Crystal & Symmetry & lab value & Method & Lattice constant a [Å] & c [Å] \\
\hline
Sr2NiMoO6 & I4/m & a = 5.547, c = 7.897 Å (295 K, neutron powder diffraction) & PBEsol & 5.488 & 7.877 \\